formula & symmetry & case & theory & result & lab value \\
\hline
gamma′-Cu$_3$Al & - & - & DFT (PBEsol) & mean density of states in a window of roughly ±0.4 eV centred on E$_F$ 0.306 states/eV per atom & - \\
tetragonal TaNi$_3$Al$_2$ & P4/mmm, no. 123 & - & PET-OMat-S (machine-learned potential) & C44 117.9 GPa; Poisson's ratio (Hill) 0.331; longitudinal sound velocity v$_l$ (polycrystalline) 5.408 km/s; polycrystalline transverse sound velocity 2.719 km/s; Debye temperature from elastic constants 388.6 K & - \\
tetragonal Cu$_2$CdGeSe$_2$S$_2$ & P$\bar{4}$2m, no. 111 & 2/2 superlattice & HLE17 & direction-averaged hole mass m$_h$ (harmonic mean) 0.442 mₑ & - \\
MoFePt2 & P4/mmm & - & r2SCAN meta-GGA & K$_0$ 247 GPa & - \\
Ag2AlGaS4 & P2221 & 2 + 2 superlattice & HSE06 hybrid DFT & theoretical density 4.250 g/cm3; mean NN distance 2.344 Å; unit cell dimension a 5.751 Å; lattice constant b 10.41 Å; unit cell dimension c 5.753 Å; average bond length from Al to its 4 closest atoms 2.259 Å & - \\
NbCu2 & Fd-3m & - & SevenNet-l3i5 (machine-learned potential) & heat of formation 0.0 eV per atom & - \\
Heusler FeCo$_2$Ga & - & - & PBEsol+SOC & net spin moment 1.2 μB/atom & saturation moment per atom = 1.26 μB \\
trigonal Ca$_2$MgH$_6$ & P$\bar{3}$m1, no. 164 & - & DFT (PBEsol) & V/N 10 Å3/atom & - \\